Calculated properties

tetragonal V2Ir3Si (P4/mmm) was studied in PBEsol, where its formation enthalpy equals -0.6 eV/atom.

Within r2SCAN, orthorhombic HfTaW (Imma) is found to have a resistivity ρ at 300 K of 31 micro-ohm cm.

tetragonal MgCo2P2 (I4/mmm) was studied in PBEsol+DMFT, where its largest screened d-shell local moment in the paramagnetic phase equals 0.161 Bohr magnetons, its maximum short-time (τ = 0) d-shell moment equals 1.338 Bohr magnetons and its m*/m_band equals 1.314.

monoclinic SnGe5S2Te4 (Cm) (-1% axial strain in the [100] direction) was studied in r2SCAN, where its strain energy equals 0.352 meV atom⁻¹ and its applied uniaxial stress (σ > 0 for tension) equals -0.411 GPa.

Within PBEsol, orthorhombic KLiCu2Br4 (I222) (+0.5% axial strain in the [010] direction) is found to have a lowest Γ-point phonon frequency excluding acoustic modes (imaginary reported as negative) of 28.12 cm⁻¹.

trigonal TiGe3C4 (P3m1) was studied in PET-OMAD-S (machine-learned potential), where its bulk modulus equals 172 GPa.

tetragonal dizirconium silicide (Zr2Si) (I4/mcm) was studied in r²SCAN+rVV10, where its average volume per atom equals 19 A^3/atom. In the lab, Zr2Si (I4/mcm) shows a volume of 19.39 Å³/atom (diffraction).

Within LDA, epsilon-indium monoselenide (P-6m2) is found to have a lowest Γ-point phonon frequency excluding acoustic modes (imaginary reported as negative) of 18.05 cm⁻¹.

trigonal KRhSe2 (P-3m1) was studied in HSE06, where its calculated E_gap equals 1.8 eV.

tetragonal Zn2SnTe4 (I-4) was studied in SevenNet-l3i5+D3(BJ) (machine-learned potential), where its average volume per atom equals 31 A^3/atom.

Within HSE06, orthorhombic FrK3Br4 (Cmmm) (at the lattice parameters of FrRb3Br4) is found to have a calculated min. direct gap of 4.995 eV.

Within PET-OMat-S (machine-learned potential), K2YBiSeS3 (Pm) is found to have a formation enthalpy of -1.3 eV/atom.

Within HSE06+D3(BJ), trigonal SnPt2Se6 (P-3m1) (biaxially strained by +1% in the (0001) plane) is found to have a DOS within ~0.2 eV of EF of 0.087 states/eV per atom, a strain energy of 2.411 meV atom⁻¹ and a mean in-plane stress σ∥ (positive = tensile) of 1.779 GPa.

Within BEEF-vdW, Mg5SSe4 (I4/mmm) (+1.5% biaxial strain in the (001) plane) is found to have a strain energy of 3.496 meV atom⁻¹ and a mean in-plane stress σ∥ (positive = tensile) of 1.771 GPa.

cubic ScIrCu6 (Fm-3m) was studied in PET-MAD-S 1.6 (machine-learned potential), where its average volume per atom equals 13 A^3/atom.

cubic Rb2AgInF6 (Fm-3m) was studied in WC, where its average volume per atom equals 18 A^3/atom.